{"formula": "Cs2LiLuCl6", "sg": "Fm-3m", "xc": "hybrid DFT (HSE06)", "calculated band gap [eV]": 6.75}
{"formula": "Cu2CaF9", "sg": "P321", "xc": "DFT (r2SCAN)", "volume [Å³/atom]": 12.5}
{"formula": "SnCaSe2", "sg": "R-3m", "xc": "DFT (r2SCAN)", "calculated least direct gap [eV]": 1.26}
{"formula": "MnInCrI6", "sg": "P-31c", "xc": "r2SCAN+U+rVV10", "magnetic moment [μB/atom]": 0.00}
{"formula": "Mg2NbN3", "sg": "C2/c", "xc": "hybrid DFT (HSE06)", "magnetic moment [μB/atom]": 0.00}
{"formula": "Al2HgS4", "sg": "I-4", "lab value": "volume = 22.07 Å³/atom (diffraction)", "xc": "DFT (r2SCAN)", "volume [Å³/atom]": 22.8}
{"formula": "EuNaBO3", "sg": "C2/c", "xc": "DFT (r2SCAN)", "remark": "the magnetic order is undecided", "magnetic moment [μB/atom]": 1.17}
{"formula": "CrFeNiO4", "sg": "Imma", "xc": "DFT-PBE", "calculated least direct gap [eV]": 0.62}
{"formula": "ZnTiGe", "sg": "P63/mmc", "xc": "DFT (r2SCAN)", "largest atomic moment [μB]": 0.40, "magnetisation [T]": 0.12, "size of the spin polarisation at Fermi level [%]": 25, "lead of parallel spins over the best other order [meV per magnetic atom]": 0.0}
{"formula": "spinel Fe2CdO4", "sg": "Fd-3m", "xc": "r2SCAN+U", "magnetic moment [μB/atom]": 0.00}
{"formula": "monoclinic CoBa2Si2O7", "xc": "PBE+U", "magnetic moment [μB/atom]": 0.00}
{"formula": "SnLaCsSe4", "sg": "P21", "xc": "r2SCAN+rVV10", "calculated band gap [eV]": 2.08}
{"formula": "Pd3Fe", "sg": "P63/mmc", "lab value": "Pd3Fe (Cu3Au type (L1_2), Pm-3m): saturation moment per atom = 0.975 μB", "xc": "DFT-PBE", "magnetic moment [μB/atom]": 1.06}
{"formula": "CsCl-type CsBr", "sg": "Pm-3m", "lab value": "formation enthalpy = -94.3 kcal/mol (CsCl type, 298 K)", "xc": "DFT (r2SCAN)", "formation energy [eV/atom]": -2.03}
{"formula": "Mg4Ni3O7H2F2", "sg": "P3m1", "xc": "r2SCAN+U", "volume [Å³/atom]": 9.6}
{"formula": "Sr2RaTeO6", "sg": "Imm2", "xc": "DFT (r2SCAN)", "formation energy [eV/atom]": -2.48}
{"formula": "Mn2Na2SbAs", "sg": "P4mm", "xc": "DFT (r2SCAN)", "formation energy [eV/atom]": -0.59}
{"formula": "BaZn3V2O8(OH)2", "sg": "R-3m", "lab value": "volume = 12.01 Å³/atom (293 K, diffraction)", "xc": "DFT (r2SCAN)", "volume [Å³/atom]": 11.8}
{"formula": "Ba2SiO4", "sg": "Cmc21", "lab value": "Ba2SiO4 (Pnma): density = 5.4 g/cm³", "xc": "DFT-PBE", "density [g/cm³]": 4.90, "energy above competing phases [meV/atom]": 72, "cohesive energy [eV/atom]": 5.88}
{"formula": "OsFeO4", "sg": "P-421m", "xc": "a study of an altermagnet's splitting in HSE06 (with r2SCAN+U's k-mesh correction)", "remark": "from a coarse k-mesh", "mean altermagnetic splitting in HSE06 [eV]": 0.062}
{"formula": "MnSO4", "sg": "Pmn21", "lab value": "MnSO4 (Cmcm): volume = 12.09 Å³/atom (diffraction)", "xc": "hybrid DFT (HSE06)", "volume [Å³/atom]": 11.7}
{"formula": "Sm2Ni3Zn", "sg": "R-3m", "xc": "DFT-PBE", "shear modulus [GPa]": 30.2, "Young's modulus [GPa]": 82}
{"formula": "MnIrP", "sg": "Pnma", "xc": "DFT (r2SCAN)", "density [g/cm³]": 11.21, "energy above competing phases [meV/atom]": 15, "cohesive energy [eV/atom]": 5.19, "states at Fermi level [per eV per atom]": 0.41}
{"formula": "NiMg4SiH4", "sg": "C2/m", "xc": "DFT (r2SCAN)", "volume [Å³/atom]": 12.8}
{"formula": "HfK2Se3", "sg": "C2/m", "case": "NSP calculation", "xc": "DFT (r2SCAN)", "formation energy [eV/atom]": -1.57}
{"formula": "BaMgIn", "sg": "Pnma", "xc": "DFT-PBE", "magnetic moment [μB/atom]": 0.00}
{"formula": "Cs2WO4", "sg": "Pnma", "case": "no spin", "xc": "r2SCAN+U", "formation energy [eV/atom]": -2.32}
{"formula": "KN5", "sg": "Cmcm", "xc": "DFT (r2SCAN)", "formation energy [eV/atom]": 0.03}
{"formula": "Bi3RbO4F2", "sg": "Amm2", "xc": "DFT (r2SCAN)", "magnetic moment [μB/atom]": 0.00}
{"formula": "Bi4ZnSm2", "sg": "P-4m2", "xc": "r2SCAN+rVV10", "density [g/cm³]": 9.92, "energy above competing phases [meV/atom]": 30, "states at Fermi level [per eV per atom]": 0.28}
{"formula": "Sc3Si", "sg": "Pm-3m", "xc": "DFT-PBE", "formation energy [eV/atom]": -0.36}
{"formula": "Cr4VGeB2", "sg": "I4/mcm", "xc": "DFT (r2SCAN)", "density [g/cm³]": 6.87, "energy above competing phases [meV/atom]": 96, "cohesive energy [eV/atom]": 4.60, "states at Fermi level [per eV per atom]": 0.60}